{"formula": "KCoInF6", "sg": "Imma, #74", "xc": "PBE+U", "atomic volume [Å^3/atom]": 17.9}
{"formula": "ordered NaTa0.5Nb0.5O3", "sg": "P4/mmm, #123", "xc": "GGA-PBEsol", "atomic volume [Å^3/atom]": 12.3}
{"formula": "Cd5ZnSe6", "sg": "C2/m", "xc": "r²SCAN", "atomic volume [Å^3/atom]": 22.8}
{"formula": "MnFe2Ni9", "sg": "Cmmm, #65", "case": "-1.5% biaxial strain in the (100) plane", "xc": "GGA-PBEsol", "atomic volume [Å^3/atom]": 10.5}
{"formula": "half-Heusler ScNiBi", "xc": "GGA-PBE", "atomic volume [Å^3/atom]": 20.3}
{"formula": "ordered Hg0.5Zn0.5S0.5Se0.5", "sg": "R3m, #160", "case": "-1% biaxial strain in the (0001) plane", "xc": "Stillinger-Weber (force field)", "atomic volume [Å^3/atom]": 23.5}
{"formula": "Mg2MnAs2O9", "sg": "I4cm, #108", "xc": "PBE+U", "atomic volume [Å^3/atom]": 14.6}
{"formula": "CuPt-ordered In0.5Ga0.5As", "sg": "R3m, #160", "case": "+0.8% biaxial strain in the (0001) plane", "xc": "GGA-PBEsol", "atomic volume [Å^3/atom]": 25.8}
{"formula": "WO3", "sg": "Pm-3m, #221", "case": "+1.5% biaxial strain in the (110) plane", "xc": "SevenNet-0 (machine-learned potential)", "atomic volume [Å^3/atom]": 14.7, "measured": "unstrained WO3 (P21/c): volume = 13.24 Å³/atom (diffraction)"}
{"formula": "La2VMoN4", "sg": "P-6m2, #187", "case": "+1% biaxial strain in the (0001) plane", "xc": "PET-MAD-S 1.6 (machine-learned potential)", "remark": "doubtful: the cell isn't fully relaxed", "atomic volume [Å^3/atom]": 12.6}
{"formula": "ordered Sn0.25Ge0.25Si0.5O2", "sg": "Pmmm, #47", "xc": "GGA-PBEsol", "atomic volume [Å^3/atom]": 9.4}
{"formula": "ordered InSb0.25As0.75", "sg": "P3m1, #156", "case": "+1.6% biaxial strain in the (0001) plane", "xc": "GGA-PBEsol", "atomic volume [Å^3/atom]": 30.5}
{"formula": "Sb6AlP4As3", "sg": "R3m, #160", "xc": "WC", "atomic volume [Å^3/atom]": 29.8}
{"formula": "AuNiSn2", "sg": "P-3m1", "xc": "GGA-PBE", "atomic volume [Å^3/atom]": 20.2}
{"formula": "Sr2RuNbO6", "sg": "I4/m, #87", "case": "-1.5% biaxial strain in the (001) plane", "xc": "GGA-PBEsol", "atomic volume [Å^3/atom]": 12.1}
{"formula": "ScB3N4", "sg": "Imm2, #44", "case": "at 3 GPa", "xc": "GFN1-xTB (tight binding)", "atomic volume [Å^3/atom]": 9.0}
{"formula": "wurtzite Si0.5Ge0.5", "sg": "P63mc, #186", "xc": "r²SCAN", "atomic volume [Å^3/atom]": 21.4}
{"formula": "CuAu-ordered AgInSe2", "case": "+3% biaxial strain in the (110) plane", "xc": "MACE-MPA-0+D3(BJ) (machine-learned potential)", "atomic volume [Å^3/atom]": 27.9, "measured": "unstrained AgInSe2 (I-42d): volume = 27.00 Å³/atom (diffraction)"}
{"formula": "elpasolite-type Rb2NaAlF6", "xc": "r²SCAN", "atomic volume [Å^3/atom]": 14.1}
{"formula": "Au2Cu2In3Sn", "sg": "Pmm2, #25", "case": "+0.5% biaxial strain in the (001) plane", "xc": "r²SCAN", "atomic volume [Å^3/atom]": 19.6}
{"formula": "rock-salt TiN", "sg": "Fm-3m", "case": "-3% biaxial strain in the (001) plane", "xc": "MEAM (force field)", "atomic volume [Å^3/atom]": 9.1, "measured": "unstrained TiN (Fm-3m): volume = 9.51 Å³/atom (diffraction)"}
{"formula": "beta-NbNO", "case": "+1.5% uniaxial strain along [001]", "xc": "GGA-PBE", "atomic volume [Å^3/atom]": 10.9, "measured": "unstrained NbNO (P21/c): volume = 10.65 Å³/atom (diffraction)"}
{"formula": "CsCl-type LaAg", "sg": "Pm-3m", "xc": "GGA-PBE", "atomic volume [Å^3/atom]": 28.1, "measured": "volume = 26.58 Å³/atom (diffraction)"}
{"formula": "K2RbBiCl6", "sg": "Fm-3m", "xc": "GGA-PBEsol", "atomic volume [Å^3/atom]": 36.9}